compound  symmetry  system  theory  remark  result  experiment
BaAg2TiS4  I222  -  HSE06 hybrid DFT  -  computed band gap 1.26 eV  -
MnO (manganese(II) oxide)  R-3m  -  DFT (PBE)  -  largest spin moment on one atom 4.043 μB  ordered moment = 4.7 μB (NaCl type, rhombohedrally distorted, for Mn)
1T-chromium ditelluride  -  -  DFT (PBE)  -  magnetic moment 0.82 μB per atom  saturation moment per atom = 0.5667 μB
HfOS  P213  -  MACE-MPA-0 (machine-learned potential)  -  formation energy -2.66 eV per atom  -
VSe2  P-3m1  neutral V vacancy, 24-atom cell, V-rich  optB88-vdW  doubtful: it includes the strain energy of another functional's geometry  formation energy 3.01 eV  -
Ga2AlSb3(11-20) surface  P3m1  4.4 Å thick layer  DFT (PBE)  -  surface energy 0.39 J/m²  -
PdNiSi2(110) surface  Pmm2  11.4 Å thick layer  r2SCAN meta-GGA  -  surface energy 0.84 J/m²  -
Bi2O2Te (bismuth oxytelluride)  Fmmm  -  PBE+D3  -  volume 20.9 Å³ per atom  -
PtInAl(110) surface  F-43m  6.6 Å thick layer  DFT (PBE)  -  mean distance to the nearest neighbour 2.631 Å; distance between the film's outermost nuclei 4.941 Å; shortest distance between two atoms 2.521 Å  -
antifluorite sodium oxide(111) surface  -  9.6 Å thick layer  DFT (PBE)  -  ionization energy 2.74 eV  -
eta-AuSn4(001) surface  Ccce  6.4 Å thick layer  r2SCAN meta-GGA  -  work function 4.16 eV  -
NiO (nickel(II) oxide)  R-3m  -  PBEsol+U  -  largest spin moment on one atom 1.629 μB  ordered moment = 2 μB (rhombohedral, for Ni, neutron diffraction)
TiGeSi  C2/c  (001) surface, 8.6 Å film  DFT (PBEsol)  -  work function 3.92 eV  -
Zn2SeTe  P-4m2  -  DFT-LDA  -  shear modulus (Hill average) 28.17 GPa; Young's modulus (Hill average) 73.48 GPa; elastic constant C11 107.8 GPa; elastic constant C12 29.92 GPa; elastic constant C13 50.42 GPa; elastic constant C33 85.69 GPa  -
Ba2HgZnO4  P4/mmm  neutral point defect V(O) (5-fold site), (001) biaxial strain ε = +2% (indexed on the ordered crystal's axes), 32 atoms per cell  DFT (PBE)  -  computed gap between filled and empty levels 0.285 eV  -
TaSe2  -  sheet  r2SCAN meta-GGA  -  work function 4.80 eV  -